Q: What does a switching path (energies and Berry phases in r2SCAN+rVV10) give for orthorhombic Bi3Mg4Na4Sb (space group No. 26)?
A: The ideal polarisation reversal field is 15.7 MV/cm.

Task: estimate the Boltzmann equation in PET-MAD, on a structure that the potential relaxed and DFT didn't result for orthorhombic Br2GaORb (space group No. 57) (temperature: 300).
Answer: directionally averaged lattice contribution to the thermal conductivity at room temperature (MLFF + BTE) 0.77 W/(m·K), lattice thermal conductivity (LTC) along the highest-LTC direction, MLFF-based BTE, 300 K 1.39 W/(m·K), lattice thermal conductivity along the least conductive direction at room temperature (BTE, machine-learned potential) 0.43 W/(m·K), MLIP-based Boltzmann-transport lattice thermal conductivity anisotropy (highest/lowest direction) at room temperature 3.20, isotopically pure mean κL at room temperature (MLIP, BTE) 0.78 W/(m·K) and mode-averaged relative phonon linewidth ⟨Γ/ω⟩ (MLFF + BTE, 300 K) 3.7 %

Task: estimate the r²SCAN result for cubic FeHNi3 (space group No. 221).
Answer: mean atomic volume 9 Å^3/atom

Task: estimate the PBEsol, quasi-harmonic to first order result for NdS (space group Fm-3m).
Answer: PBEsol mean coefficient of linear thermal expansion (CLTE) between 300 and 1000 K 10.9 ×10⁻⁶ K⁻¹, PBEsol coefficient of linear thermal expansion (CLTE) at room temperature, averaged over the three axes 10.2 ×10⁻⁶ K⁻¹, PBEsol Grüneisen parameter γ at room temperature 1.72 and isochoric thermal pressure coefficient at room temperature calculated with the PBEsol functional 2.91 MPa/K
Experimentally, it has a linear thermal expansion coefficient of 15.4 10⁻⁶/K (cubic).

Task: estimate the r2SCAN, for the best-conducting or the mean polarisation result for cubic In2LiNi (space group No. 225).
Answer: lowest plasmon energy (best-conducting or mean polarization) 12.03 eV

Task: estimate the phonons alone in PBEsol, at 300 K result for cubic GaIr2Mg (space group No. 225).
Answer: electron MFP at room temperature 37.5 nm

Q: What does HSE06, of the electrons alone, at long wavelengths give for triclinic B3Ba2BrS6 (space group No. 2)?
A: The refractive index anisotropy (Δn) is 0.318 and the refraction index is 1.932.

Q: What does GGA-PBEsol give for hexagonal BaIn6Ni2Zn3 (space group No. 191)?
A: The mass density is 7.75 g/cm3 and the Fermi-level density of states is 0.25 per eV per atom.

Q: What does rev-vdW-DF2 give for LiSr3Bi4I2 (space group I4/mmm)?
A: The magnetization M is 0.0 μB/atom.

Task: estimate the r2SCAN+rVV10 result for trigonal Ba2CuPSi2 (space group No. 156).
Answer: enthalpy of formation -0.7 eV per atom

Task: estimate the r2SCAN+rVV10 result for tetragonal CdRb2SiTe4 (space group No. 121).
Answer: mass density 4.94 g/cm3, signed distance to the hull of all other phases (positive above) -24 meV per atom and E_coh per atom 2.98 eV per atom

Task: estimate the r²SCAN result for cubic AlBBe (space group No. 216).
Answer: mass density 2.57 g/cm3, signed distance to the hull of all other phases (positive above) -31 meV per atom and Fermi-level density of states 0.01 per eV per atom

Q: What does r²SCAN give for tetragonal Co2P2Rb (space group No. 139)?
A: The mass density is 4.76 g/cm3, the signed distance to the hull of all other phases (positive above) is -84 meV per atom, the E_coh per atom is 3.97 eV per atom and the Fermi-level density of states is 0.35 per eV per atom.

Task: estimate the GGA-PBEsol result for monoclinic Ac2HfMgO6 (space group No. 14).
Answer: high-frequency relative permittivity 4.73, frequency of the lowest Γ-point optical mode 48 cm-1, maximum zone-center phonon frequency with LO-TO splitting 766 cm-1 and mean wavenumber of the polar vibrational modes 112 cm-1

Q: What does HSE06 give for tetragonal Ba2H2I3K (space group No. 139)?
A: The calculated band gap Eg is 4.0 eV.

Q: What does r2SCAN+rVV10 give for orthorhombic CsO2Sb (space group No. 57)?
A: The magnetization M is 0.0 μB/atom.

Q: What does r²SCAN give for hexagonal NaPPb (space group No. 186) (remark: without LO-TO splitting)?
A: The ω_max(Γ) is 288 cm-1.

Task: estimate the HSE06 result for monoclinic GeMgO5Si (space group No. 15).
Answer: mean atomic volume 11 Å^3/atom

Task: estimate the r2SCAN+rVV10 result for tetragonal AgCd2LuTe4 (space group No. 121).
Answer: mean atomic volume 35 Å^3/atom

Q: What does DD-RSH-CAM with spin-orbit coupling give for rhombohedral BiCsS2 (space group No. 166)?
A: The calculated minimum direct energy gap less the fundamental gap with the dielectric-dependent range-separated hybrid DD-RSH-CAM is 0.41 eV.

Q: What does the Bethe-Salpeter equation (on r2SCAN's bands) give for rhombohedral AgO3Ta (space group No. 167)?
A: The BSE-calculated electron–hole binding energy of the lowest-lying spin-singlet exciton is 0.217 eV, the energy offset ΔE of the lowest optically bright exciton from the lowest singlet state is 0.000 meV and the ΔEST is 2.6 meV.

Task: estimate the a learned potential, at 300 K with vibrations, on a structure that the potential relaxed and DFT didn't result for orthorhombic TlYb2 (space group No. 62).
Answer: vibrationally corrected equilibrium volume at room temperature (machine learning interatomic potential) 30.39 Å^3/atom
Experiment gives it a volume of 31.13 Å³/atom (diffraction).

Q: What does r2SCAN, of the electrons alone, at long wavelengths give for tetragonal FNa (space group No. 132)?
A: The refractive index anisotropy (Δn) is 0.005 and the refraction index is 1.314.
Measurements on FNa (villiaumite, cubic, Fm-3m) find a refractive index of 1.328 (at 589 nm, approximate value).

Q: What does r2SCAN+rVV10 give for tetragonal BaFH (space group No. 129)?
A: The enthalpy of formation is -2.4 eV per atom.